First-principles data

We ran r²SCAN+U on delafossite CoPdO2 (R-3m) (remark: without LO-TO splitting) and found that its highest-frequency Γ mode without LO–TO splitting is 733 cm-1. In experiments on it, the highest zone-centre phonon is 730 cm⁻¹ (delafossite, single crystal).

When scheelite LuNbO4 is calculated with r2SCAN meta-GGA (remark: without LO-TO splitting), the highest-frequency Γ mode without LO–TO splitting is 799 cm-1.